Simulation summary

When La6PbSn [P4/mmm] is calculated with GGA-PBEsol (remark: doubtful: it includes the strain energy of another functional's geometry), the formation energy is -0.5 eV per atom.

When Li$_2$Si$_2$O$_5$ [Ccc2, #37] is calculated with LDA, the volume is 11 Å³ per atom. Measurements on Li2Si2O5 (Ccc2) find a volume of 11.23 Å³/atom (293 K, diffraction).

When LiInO [P4/mmm, #123] is calculated with GGA-PBEsol, the density of states within about 0.4 eV of the Fermi level is 0.162 states/eV per atom.

We ran GGA-PBE on an YLa$_3$(0001) slab [P6$_3$/mmc, #194] (9.0 Å film) and found that its surface energy is 0.8 J/m².

When a Sb dopant on a Si site (next to 4 Si) in SnSi$_3$ [P$\bar{6}$m2, #187] (1 in 24) is calculated with GGA-PBEsol (remark: doubtful: it includes the strain energy of another functional's geometry), the substitution energy is 0.5 eV.

We ran LDA on a Cl dopant on a S site in defect chalcopyrite Ga$_2$ZnS$_4$ (1 in 20) and found that its net spin moment of the cell is 0.926 μB and its largest spin moment on one atom is 0.381 μB.

We ran HSE06@PBE on a tetragonal HfO$_2$(100) slab (3.6 Å film) and found that its calculated band gap is 5.6 eV. Experiment gives bulk HfO2 (phase not stated) a band gap of 5.68 eV (approximate value).

We ran optB88-vdW on a GaRu$_3$(0001) slab [P6$_3$/mmc, #194] (6.5 Å film) (remark: doubtful: it includes the strain energy of another functional's geometry) and found that its surface energy is 1.7 J/m².

When a Sb dopant on a S site in PdSeS [P2$_1$/c, #14] (1 in 8) is calculated with r²SCAN (remark: doubtful: it includes the strain energy of another functional's geometry), the substitution energy is 0.3 eV.

When the (11-20) surface of Hg2AsI [R3m] (6.7 Å film) is calculated with GGA-PBE (remark: doubtful: it includes the strain energy of another functional's geometry), the surface energy is 0.2 J/m².

We ran HSE06@PBE on the (100) surface of GaAlN2 [Pmn21] (6.3 Å film) and found that its calculated band gap is 3.4 eV.

We ran PBEsol+D3 on the (10-10) surface of wurtzite ZnO [P63mc] (11.4 Å film) and found that its ionization energy is 5.9 eV. Measurements on it find an ionisation energy of 8 eV ((10-10) face).